Calculated properties

half-Heusler BiPdLu
functional: r²SCAN
density: 11.25 g/cm³
mean distance to the nearest neighbour: 2.864 Å
lattice constant a: 6.615 Å
mean distance from the Pd site to its 8 nearest neighbours: 2.864 Å
expt.: a = 6.565 Å (half-Heusler (MgAgAs type), powder X-ray diffraction)

BP (P63/mmc)
functional: rVV10
density: 2.096 g/cm³
mean distance to the nearest neighbour: 1.858 Å
lattice constant a: 3.219 Å
lattice constant c: 7.379 Å
mean distance from the P site to its 3 nearest neighbours: 1.858 Å
expt.: BP (cubic, F-43m): density 2.97 g/cm³ (theoretical density)

GaInY<sub>2</sub>S<sub>6</sub> (P-6m2, hexagonal)
functional: r²SCAN
density: 3.880 g/cm³
mean distance to the nearest neighbour: 2.531 Å
lattice constant a: 4.226 Å
lattice constant c: 15.35 Å
mean distance from the Y site to its 6 nearest neighbours: 2.773 Å

rock-salt TiN (Fm-3m, cubic), under biaxial strain of +0.75% in the (001) plane
functional: GGA-PBE
density: 5.303 g/cm³
mean distance to the nearest neighbour: 2.116 Å
shortest distance from N to its first shell of neighbours: 2.116 Å
longest distance from N to its first shell of neighbours: 2.140 Å
strain normal to the (001) plane: -0.357 %
expt.: unstrained TiN (cubic (fcc), Fm-3m): density 5.4 g/cm³

BAl<sub>2</sub>P<sub>3</sub> (P3m1, trigonal)
functional: GGA-PBEsol
density: 2.501 g/cm³
mean distance to the nearest neighbour: 2.168 Å
lattice constant a: 3.637 Å
lattice constant c: 9.142 Å
mean distance from the P site to its first shell of neighbours: 2.235 Å

SiZr<sub>3</sub>O<sub>8</sub> (P-4m2, tetragonal)
functional: GGA-PBE
density: 5.386 g/cm³
mean distance to the nearest neighbour: 1.991 Å
lattice constant a: 3.505 Å
lattice constant c: 10.79 Å
mean distance from the Si site to its 4 nearest neighbours: 1.916 Å

CdS (P63/mmc)
functional: rev-vdW-DF2
density: 5.789 g/cm³
mean distance to the nearest neighbour: 2.747 Å
lattice constant a: 3.850 Å
lattice constant c: 6.455 Å
mean distance from the Cd site to its 6 nearest neighbours: 2.747 Å
expt.: CdS (P63mc): density 4.87 g/cm³

AlB2-type HfB<sub>2</sub> (P6/mmm, hexagonal)
functional: GGA-PBE
density: 11.14 g/cm³
mean distance to the nearest neighbour: 2.049 Å
lattice constant a: 3.143 Å
lattice constant c: 3.487 Å
mean distance from the Hf site to its 12 nearest neighbours: 2.516 Å
expt.: density 10.96 g/cm³ (hexagonal), a = 3.142, c = 3.474 Å (C32, Hf-rich)

CdSnAsBi (R3m, rhombohedral)
functional: GGA-PBE
density: 6.293 g/cm³
mean distance to the nearest neighbour: 2.724 Å
lattice constant a: 4.578 Å
lattice constant c: 22.47 Å
mean distance from the As site to its 4 nearest neighbours: 2.656 Å

Pt<sub>5</sub>Pd<sub>3</sub> (I4/mmm, tetragonal)
functional: GGA-PBE
density: 17.39 g/cm³
mean distance to the nearest neighbour: 2.794 Å
lattice constant a: 5.589 Å
lattice constant c: 7.917 Å
mean distance from the Pt site to its 12 nearest neighbours: 2.796 Å

Pb<sub>2</sub>SiC (R3m, rhombohedral)
functional: DFT-LDA
density: 8.236 g/cm³
mean distance to the nearest neighbour: 2.195 Å
lattice constant a: 3.553 Å
lattice constant c: 25.14 Å
mean distance from the Pb site to its first shell of neighbours: 2.759 Å

Sn<sub>2</sub>NiAu<sub>2</sub>Pd<sub>3</sub> (Pmm2, orthorhombic)
functional: GGA-PBEsol
density: 13.09 g/cm³
mean distance to the nearest neighbour: 2.781 Å
lattice constant a: 4.554 Å
lattice constant b: 5.649 Å
lattice constant c: 4.975 Å
mean distance from the Ni site to its 12 nearest neighbours: 2.819 Å

Hg<sub>4</sub>S<sub>2</sub>SeTe (P3m1, trigonal)
functional: GGA-PBEsol
density: 7.786 g/cm³
lattice constant a: 4.317 Å
mean distance from the Hg site to its 4 nearest neighbours: 2.653 Å

La<sub>2</sub>O<sub>3</sub> (Pbcn, orthorhombic)
functional: GGA-PBEsol
density: 6.449 g/cm³
mean distance to the nearest neighbour: 2.369 Å
lattice constant a: 8.840 Å
lattice constant b: 6.141 Å
lattice constant c: 6.181 Å
mean distance from the La site to its 6 nearest neighbours: 2.434 Å
expt.: La2O3 (P-3m1): density 6.51 g/cm³ (theoretical full density)

L12 ScPd3 (Pm-3m)
functional: GGA-PBE
density: 9.389 g/cm³
mean distance to the nearest neighbour: 2.835 Å
lattice constant a: 4.009 Å
mean distance from the Sc site to its 12 nearest neighbours: 2.835 Å
expt.: a = 3.982 Å (diffraction)

zinc-blende GaAs (F-43m, cubic)
functional: GGA-PBE
density: 5.066 g/cm³
mean distance to the nearest neighbour: 2.488 Å
lattice constant a: 5.745 Å
shortest distance from Ga to another atom: 2.488 Å
expt.: density 5.32 g/cm³ (semi-insulating), a = 5.653 Å (cubic zinc blende, XRD peak at bulk reference position)